According to optPBE-vdW, monoclinic W3Se4STe in Cm, #8 (at 4 GPa) has a mean atomic volume of 20.4 Å³ per atom. At the SevenNet-l3i5 (machine-learned potential) level, trigonal Ca3Sc3Sn2TaO14 in P321, #150 (at 3 GPa) shows a mean atomic volume of 14.0 Å³ per atom. According to OFR2, orthorhombic La3Pd4Ag4 in Immm, #71 has a mean atomic volume of 21.4 Å³ per atom. According to r²SCAN, rhombohedral FeCo3Ni3 in R3m, #160 has a mean atomic volume of 10.8 Å³ per atom. According to GGA-PBEsol, orthorhombic Cr2Co3Ir3 in Fmmm, #69 (under uniaxial strain of +1.5% in the [100] direction) (remark: doubtful) has a mean atomic volume of 12.1 Å³ per atom. At the rMS-RPBEl level, trigonal W3TiC2Ge2 in P3m1, #156 shows a mean atomic volume of 13.2 Å³ per atom. According to vdW-DF2, cubic VO2 in Fm-3m, #225 has a mean atomic volume of 9.4 Å³ per atom. In experiments on VO2 (P21/c), the volume is 9.84 Å³/atom (diffraction). According to GFN1-xTB (tight binding), white tin (Sn) has a mean atomic volume of 22.3 Å³ per atom. In the lab, Sn (I41/amd) shows a volume of 27.05 Å³/atom (diffraction). According to MACE-MPA-0+D3(BJ) (machine-learned potential), orthorhombic CS2 in Pnma, #62 (at 0.5 GPa) (remark: doubtful: it relaxed to a cell whose proportions differ from the given one's by over 8%) has a mean atomic volume of 24.3 Å³ per atom. At the GGA-PBEsol level, rhombohedral In4Al3P4Sb3 in R3m, #160 shows a mean atomic volume of 26.9 Å³ per atom. At the r²SCAN level, monoclinic Ba2SiO2S2 in P2_1/m, #11 shows a mean atomic volume of 22.1 Å³ per atom. According to PET-OMat-S (machine-learned potential), tetragonal SrLaCu2Ge12 in I4/mmm, #139 (under biaxial strain of +0.5% in the (100) plane) has a mean atomic volume of 21.0 Å³ per atom.